Calculations on the (100) face of TiGeSi (space group Fdd2, #43) (6.1 Å film) with DFT-LDA yield a mean density of states in a window of roughly ±0.4 eV centred on EF of 0.787 states/eV per atom. With r2SCAN meta-GGA, we obtain for GaAlSiO5 (space group Pc, #7) a formation energy per atom of -2.81 eV per atom. With GGA-PBE, we obtain for the (001) face of Ru2Pt (space group Immm, #71) (8.2 Å film) a calculated Eg of 0.00 eV. With r2SCAN+D3(BJ), we obtain for a (001) film of Sr2AuC (about 10 Å thick, with As for the outermost Au) a mean density of states in a window of roughly ±0.2 eV centred on EF of 0.919 states/eV per atom. With r2SCAN meta-GGA, we obtain for neutral Zn on the In site (5-fold site) in CdZn2In2O6 (space group R3m, #160) (44-atom cell, from the pure elements) a formation enthalpy of 1.24 eV. With DFT-LDA, we obtain for the (11-20) face of ordered Ga0.5Al0.5Sb (space group R3m, #160) (6.6 Å film) a vacuum work function of 4.93 eV. Calculations on PdPt7Se8 (space group Pm, #6) with PET-OMat-S (machine-learned potential) yield a shear modulus (VRH average) of 32.36 GPa, a Young's modulus (Voigt–Reuss–Hill average) of 88.63 GPa, a highest Gamma-point phonon wavenumber of the calculated cell of 251.2 cm-1 and a ΔH_mix relative to PdSe (P42/m) and PtSe (P42/m) of -2.136 meV/atom. Calculations on the (10-11) face of ilmenite-type zinc metastannate (space group R-3, #148) (8.9 Å film) with PBE+D3 yield an electron affinity χ of 5.48 eV. Calculations on a sheet of SnSb2Te4 (space group R-3m) (1 layer) with rVV10 yield a VBM depth below vacuum of 5.11 eV. Calculations on Hf2Ti3CN4 (space group R-3m, #166) with r2SCAN+D3(BJ) yield a formation energy per atom of -1.80 eV per atom. Calculations on alpha-Bi2SeO5 (space group Aem2, #39) with HSE06@PBE yield a calculated maximum bandgap in the neighbourhood of the Fermi energy of 3.903 eV and a calculated gap between the highest occupied and lowest unoccupied levels of 3.903 eV. Calculations on Hg on the In site (site 3 of 4) in ordered In0.875Al0.125N (space group P-42m, #111) (7.14% Hg) with GGA-PBEsol (remark: doubtful) yield a total magnetization of the cell of 0.259 Bohr magnetons and a largest on-site spin moment of 0.046 Bohr magnetons. Calculations on PdSn4 (space group Ccce, #68) with GGA-PBEsol yield a volume of 23.6 Å³/atom. Experiment gives it a volume of 23.55 Å³/atom (diffraction). With revTPSS, we obtain for Cl on the O site in baddeleyite-type NbNO (space group P2_1/c, #14) (1 in 8) (remark: doubtful: it includes the strain energy of another functional's geometry) a substitution energy E_sub of 4.00 eV. Calculations on the (100) surface of PtPdSi2 (space group Pmn21) (5.3 Å film) with GGA-PBE yield a mean density of states in a window of roughly ±0.2 eV centred on EF of 0.391 states/eV per atom. Calculations on BaSrTiSnO6 (space group F-43m, #216) with r2SCAN meta-GGA yield a shear modulus (VRH average) of 107.4 GPa, a Young's modulus (Voigt–Reuss–Hill average) of 266.9 GPa and a highest Gamma-point phonon wavenumber of the calculated cell of 793.9 cm-1.